Calculated properties

Q: What does PBE0 give for 2H-tungsten diselenide (+1.5% biaxial strain in the (0001) plane, other dimensions held)?
A: The calculated minimum vertical band gap is 2.656 eV.
As measured, WSe2 (P63/mmc) has a smallest direct gap of 1.69 eV (as the energy of the A exciton, extrapolated to 0 K, by reflectance contrast spectroscopy, on a flake 20 nm thick).

Q: What does r2SCAN give for orthorhombic AgAlSeS (space group #24) (-3% biaxial strain in the (001) plane)?
A: The calculated minimum vertical band gap is 2.164 eV.

Q: What does HSE03 give for orthorhombic NaCuH<sub>2</sub>S<sub>2</sub> (space group #49)?
A: The calculated minimum vertical band gap is 2.804 eV.

Task: estimate the HSEsol result for matlockite-type BaFI (-0.75% uniaxial strain along [110]).
Answer: calculated minimum vertical band gap 5.005 eV

Task: estimate the HSE06 result for tetragonal In<sub>4</sub>P<sub>2</sub>AsSb (space group #111).
Answer: calculated minimum vertical band gap 0.157 eV

Q: What does HSE06 give for KTlAl2F8 (space group Cmmm)?
A: The calculated minimum vertical band gap is 7.240 eV.

Q: What does PBE give for rhombohedral PbCdS<sub>2</sub> (space group #166)?
A: The calculated minimum vertical band gap is 1.132 eV.

Task: estimate the WC result for tetragonal YGaN<sub>2</sub> (space group #141).
Answer: calculated minimum vertical band gap 1.577 eV

Task: estimate the MS2 result for B2AlP2As (space group P3m1).
Answer: calculated minimum vertical band gap 2.064 eV

Task: estimate the GW (G₀W₀@PBEsol) result for orthorhombic zirconium titanate (space group #65) (+2% biaxial strain in the (001) plane).
Answer: calculated minimum vertical band gap 3.671 eV
When unstrained ZrTiO4 (alloy, Pbcn) is measured, the band gap is 3.65 eV (diffuse reflectance at room temperature).

Q: What does HSE06 give for a 2D slab of WSSe (-2% biaxial strain in its plane) (remark: doubtful: the step to a band edge, which was taken from another method's bands, may not hold here)?
A: The calculated minimum vertical band gap is 2.790 eV.

Q: What does r2SCAN give for calcite-type gallium borate (+2.4% biaxial strain in the (0001) plane)?
A: The calculated minimum vertical band gap is 4.488 eV.